First-principles data

Q: What does PET-OMat-S (machine-learned potential) give for Ta (Im-3m)?
A: The atomic volume is 18 Å^3/atom.
As measured, Ta (Im-3m) has a volume of 18.01 Å³/atom (diffraction).

Q: What does r²SCAN+D3(BJ) give for monoclinic WSeS (C2/m)?
A: The atomic volume is 19 Å^3/atom.

Task: estimate the EAM (force field) result for tetragonal intermetallic TiAu4 (I4/m).
Answer: atomic volume 17 Å^3/atom

Q: What does MACE-MPA-0 (machine-learned potential) give for D03 Fe3Co (Fm-3m)?
A: The atomic volume is 12 Å^3/atom.

Q: What does GGA-PBE give for orthorhombic Al2SbAs (Pmc21)?
A: The atomic volume is 27 Å^3/atom.

Task: estimate the PBE+D3(BJ) result for Al4TeSSe2 (P3m1).
Answer: atomic volume 25 Å^3/atom

Task: estimate the rigid-ion Morse (force field) result for cubic copper oxide (Cu2O) (Pn-3m).
Answer: atomic volume 13 Å^3/atom
Measurements on it find a volume of 12.97 Å³/atom (diffraction).

Task: estimate the r²SCAN result for monoclinic magnesium cadmium zinc oxide (MgCdZn6O8) (Cm).
Answer: atomic volume 12 Å^3/atom